Calculated properties

Compound	Space group	System	Functional	Remark	Calculated band gap E_g [eV]	experiment
L12 YbAl₃(311) slab	-	7.6 Å thick	LDA	4f levels left out	0.00	bulk YbAl3 (Pm-3m): band gap = 0 eV (a metal, no gap)
SrMg₂O₃(010) slab	No. 71	6.2 Å thick	HSE06	-	3.34	-
MgLa₂Y(100) slab	No. 119	12.3 Å thick	HSE06	-	0.00	-
Sc2SbS	R-3m	(11-20) surface, 9.5 Å film	r2SCAN	-	0.00	-
NbFe₂In	No. 225	-	HSE06	doubtful: a missing or small moment may come from starting with too little spin, or none	1.38	-
Ba2MgSn6	P-3m1	(10-10) surface, 6.0 Å film	HSE06	-	0.00	-
Ag₄Cd₂SnGeS₈	No. 6	-	HSE06	-	1.64	-
HfZr₂S₆	No. 162	2D form, 2-layer	HSE06+D3	-	1.97	-
Pb8S2TeSe5	I4/mmm	-	LDA	-	0.20	-
In2Ga2STe3	Cm	-	r2SCAN	-	0.00	-
Ga₆S₆TeSe₂	No. 12	-	HSE06+D3(BJ)	-	0.00	-
AgNCO	No. 11	-	M11	-	8.64	-